First-principles data

Crystal	Symmetry	Case	Method	Remark	Result	observed
ScTe	P63/mmc	-	r²SCAN	-	lattice constant a 4.138 Å; lattice constant c 13.76 Å	a = 4.097, c = 13.602 Å (293 K, diffraction)
InMg5	P-62m, no. 189	(10-10) face, 19.2 Å film	r²SCAN	-	work function 3.47 eV	-
AlAs3GaIn	Cm, no. 8	(0 1 0) face, 6.2 Å film	PBEsol	-	ionization energy 5.12 eV	-
MgRuSn4	I4/mcm, no. 140	cadmium atom occupying a magnesium lattice site (Cd_Mg), 1 in 4	r²SCAN	doubtful	density of states within about 0.4 eV of the Fermi level 0.205 states/eV per atom	-
CGePb2	R3m, no. 160	-	PBEsol	-	volume 25.5 Å³ per atom	-
NaCl-type HK	-	(1 1 0) face, 4.0 Å film	PET-OMat-S (machine-learned potential)	-	surface energy 0.25 J/m²	-
RuPtO4	Cmmm	(100) surface, 9.7 Å film	PBE	-	density of states within about 0.2 eV of the Fermi level 0.579 states/eV per atom; spin polarisation near the Fermi level 7.90 %; largest spin moment on one atom 0.267 μB	-
GaAlO3	R3c	(11-20) surface, 7.3 Å film	PBE+D3(BJ)	-	ionization energy 6.96 eV	-
stishovite (O2Si)	P4_2/mnm, no. 136	-	PBEsol	-	lattice constant a 4.194 Å; lattice constant c 2.683 Å	a = 4.178 Å (stishovite, 296 K, X-ray diffraction)
Mo4S5Se3	P3m1	-	PBE0@PBE	-	theoretical widest gap near the Fermi level 1.667 eV; theoretical gap between filled and empty levels 1.667 eV	-
NaSi2	P4_132, no. 213	(0 0 1) face, 8.0 Å film	PBEsol	-	surface energy 0.57 J/m²	-
C2Ge3Si3Sn2	R3m, no. 160	(11-20) face, 3.7 Å film	PET-MAD-S 1.6 (machine-learned potential)	-	surface energy 0.55 J/m²	-
orthorhombic-I HfO2	Pbca, no. 61	(0 0 1) face, 10.1 Å film	HSE06@PBE	-	ionization energy 8.37 eV	-
AsNb2P	Pc, no. 7	(0 1 0) face, 4.8 Å film	r2SCAN+D3(BJ)-ATM	-	theoretical band gap 0.00 eV	-
HfWC	P3m1	(11-20) surface, 7.7 Å film	PBEsol	-	work function 3.56 eV	-
GeTe3W	-	2D slab	PBEsol	-	electron affinity 4.28 eV	-
Pd12ZrGe2Si3	P-6	-	r²SCAN	doubtful: the cell and its end members may not have kept one structure	energy of mixing from Pd4GeSi and Pd4ZrSi in the P-6 structure 0.004 meV/atom	-
AsGaInSb	R3m, no. 160	(11-20) face, 6.6 Å film	PBE	-	theoretical smallest direct gap 0.469 eV	-
TaW3	Cmmm, no. 65	-	PBEsol	-	bulk modulus 298 GPa	-
HfN2Ta	Amm2, no. 38	neutral nitrogen vacancy defect (v_N) (site 1 of 2), 36-atom cell, from the pure elements	PET-MAD-S 1.6 (machine-learned potential)	-	formation energy 2.66 eV	-
CN2Nb2Ta	P3m1, no. 156	tin atom occupying a niobium lattice site (Sn_Nb) (next to 3 C and 3 N), 1 in 8	revTPSS	doubtful: it includes the strain energy of another functional's geometry	substitution energy 4.71 eV	-
ZrSnTe	P4/nmm	(100) surface, 4.1 Å film	MACE-MPA-0 (machine-learned potential)	-	surface energy 0.51 J/m²	-
WC-type MoN	P-6m2, no. 187	-	r²SCAN	-	volume 10.1 Å³ per atom	MoN (P63mc): volume = 10.01 Å³/atom (diffraction)
Ir2PdPtSi4	Pm, no. 6	-	PBEsol	-	lattice constant a 5.438 Å; lattice constant b 3.520 Å; lattice constant c 6.033 Å; density 11.48 g/cm³; mean distance to the nearest neighbour 2.408 Å; mean distance from Pd to its 10 nearest neighbours 2.664 Å	-
C2TaZr	P4/mmm, no. 123	neutral tantalum-on-zirconium antisite defect (Ta_Zr), 32-atom cell, from the pure elements	PBEsol	-	formation energy 0.46 eV	-
wurtzite CdTe	P63mc	(10-10) surface, 16.2 Å film	r2SCAN+D4	-	theoretical band gap 1.59 eV	CdTe (P63mc): band gap = 1.47 eV (film, UV-Vis absorption)
wurtzite InAs	P63mc	neutral O interstitial, 36-atom cell, As-rich	PBEsol	-	formation energy -0.82 eV	-
O3ScY	R3c, no. 161	(11-20) face, 5.5 Å film	SevenNet-l3i5 (machine-learned potential)	-	surface energy 1.15 J/m²	-
Ba2Cu2LaO8Ta	P4/mmm, no. 123	neutral interstitial hydrogen atom (H_i), 28-atom cell	r²SCAN	-	density of states within about 0.4 eV of the Fermi level 0.162 states/eV per atom	-
Y2TaNbO8	C2	neutral O vacancy (site 4 of 4), 24-atom cell, from the pure elements	PBE	-	formation energy 6.11 eV	-
MoSi4W	P4/mmm, no. 123	manganese atom occupying a tungsten lattice site (Mn_W), 1 in 4	MACE-MPA-0 (machine-learned potential)	-	substitution energy 0.48 eV	-
Co	Fm-3m, no. 225	(0 0 1) face, 8.7 Å film	PBEsol	-	magnetic moment 1.75 μB per atom	-